formula	symmetry	case	method	computed band gap [eV]	expt.
Ba3Si6N4O9	No. 143	biaxially strained by +3% in the (0001) plane	GGA-PBEsol	4.18	-
diopside (calcium magnesium metasilicate)	-	biaxially strained by +2% in the (001) plane, cell otherwise fixed	r2SCAN meta-GGA	5.85	-
TiSiC2	P3m1	-	GW (G0W0 from PBE)	1.28	-
zinc-blende cadmium sulfide	-	biaxially strained by -1.5% in the (001) plane, cell otherwise fixed	DFT-LDA	0.95	unstrained CdS (zincblende, F-43m): band gap 2.4 eV (300 K, direct)
P-copper tungsten sulfide	-	biaxially strained by +3% in the (001) plane, cell otherwise fixed	LDA (VWN)	1.18	unstrained Cu2WS4 (I-42m): band gap 2.1 eV (powder, diffuse reflectance)
PtInSn	F-43m	-	RPBE	0.00	-
Al2NP	No. 156	biaxially strained by -2.25% in the (10-10) plane, cell otherwise fixed	GGA-PBE	0.00	-
PbSnTe2	No. 123	[001] axis strained uniaxially by +1.6%	GGA-PBEsol	0.00	-